Simulation summary

We ran rVV10 on In3Bi3S2Se2Te5 (Cm) (remark: doubtful: the gap is so narrow that the bands may be crossed or inverted) and found that its calculated band gap is 0.05 eV.

When Ni2AgGa (I4/mmm) is calculated with HSE03+SOC, the calculated band gap is 0.00 eV.

When BaCu2O2 (I41/amd) (+4.5% shear strain between [001] and [100]) is calculated with MGGAC, the calculated band gap is 1.51 eV.

When lithium tetraiodoaluminate (I-4) (-1.5% (100) biaxial strain, out-of-plane dimension fixed) is calculated with Hartree-Fock+SOC, the calculated band gap is 10.55 eV.

We ran PBEsol+DMFT on Co2RuSi2 (I4/mmm) (+1% isotropic strain within the (001) plane) and found that its calculated band gap is 0.00 eV.

When BaZrPt (P4/nmm) is calculated with HSE, the calculated band gap is 0.00 eV.

We ran DD-RSH-CAM on BZO (Imma) (in the SrZrO3 lattice) and found that its calculated band gap is 6.00 eV. Measurements on unstrained BaZrO3 (cubic perovskite, Pm-3m) find a band gap of 4.74 eV (UV-visible transmittance).

We ran optB86b-vdW on ordered Hf0.75Zr0.25Se2 (P-3m1) (pressurized to 2 GPa) (remark: doubtful: the gap is so narrow that the bands may be crossed or inverted) and found that its calculated band gap is 0.12 eV.

When LaYNiCu (Amm2) is calculated with SCAN, the calculated band gap is 0.00 eV.

We ran HSE on TaVGe2Si2 (C2/m) and found that its calculated band gap is 0.00 eV.

We ran HSE on MgZn3O4 (Amm2) and found that its calculated band gap is 3.04 eV. Measurements on MgZn3O4 (alloy, P63mc) find a band gap of 3.83 eV (film, optical absorption).

When CdZn3S3Te (P3m1) (under uniaxial strain of +1.5% in the [1-100] direction, other dimensions fixed) is calculated with optB88-vdW (remark: doubtful: the gap is so narrow that the bands may be crossed or inverted), the calculated band gap is 0.10 eV.